Computed values

InGa3Te2Se2 (space group P3m1), +1% biaxial strain in the (0001) plane by PBE+D3(BJ) => energy difference ΔE with respect to the unstrained lattice 1.285 meV/atom, average of the two in-plane principal stresses (tension taken as positive) 0.783 GPa
orthorhombic ordered Mg0.8Zn0.2O (space group #71) by SevenNet-l3i5+D3(BJ) (machine-learned potential) => polycrystalline shear modulus in the Voigt-Reuss-Hill approximation 98.84 GPa, Hill-averaged Young's modulus 244.8 GPa, Poisson's ratio ν_H in the Hill approximation 0.238, isotropic aggregate V_P 8.215 km s⁻¹, isotropic aggregate V_S 4.814 km s⁻¹, Debye temperature from elastic constants 751.7 K
Cu2O (space group Pn-3m), +4.5% uniaxial strain along [110] by HSE06 hybrid DFT => calculated E_g 2.0 eV [experiment: unstrained Cu2O (cuprite, Pn-3m): band gap = 2.06 eV]
FePt2Ni (space group Cmmm), +1% biaxial strain in the (001) plane by EAM (force field) => energy difference ΔE with respect to the unstrained lattice 2.069 meV/atom, average of the two in-plane principal stresses (tension taken as positive) 2.637 GPa
monoclinic SnGeSSe (space group #6), +1% equibiaxial strain in (001) by HSE06@PBE => calculated E_g 1.2 eV
rhombohedral Au3Zn2 (space group #166) by PET-MAD-S 1.6 (machine-learned potential) => formation energy from the elements -0.1 eV per atom
MgCdZn8Se10 (space group P3m1), +1.5% biaxial strain in the (10-10) plane by DFT (PBEsol) => calculated minimum direct energy gap 0.794 eV
orthorhombic ordered Zr0.5Ti0.5Si (space group #31), [010] axis strained uniaxially by -3% by DFT (PBEsol) => energy difference ΔE with respect to the unstrained lattice 8.455 meV/atom, tension-positive uniaxial stress -5.610 GPa
rock-salt SiC (space group Fm-3m), +2% biaxial strain in the (001) plane by PET-MAD-S 1.6 (machine-learned potential) (remark: without LO-TO splitting) => highest phonon wavenumber at q = 0 (without LO–TO splitting) 496 cm-1 [experiment: unstrained SiC (3C (zinc blende), F-43m): highest zone-centre phonon = 797.5 cm⁻¹ (292 K, FTIR reflectance)]
WMo3S8 (space group Pmm2) by HSE06@PBE => calculated E_g 1.3 eV
orthorhombic ordered Sc0.5In0.5N (space group #31) by MACE-MPA-0 (machine-learned potential) => cell volume per atom 15 Å^3/atom
trigonal HfNbAlC (space group #164) by LAK => calculated E_g 0.0 eV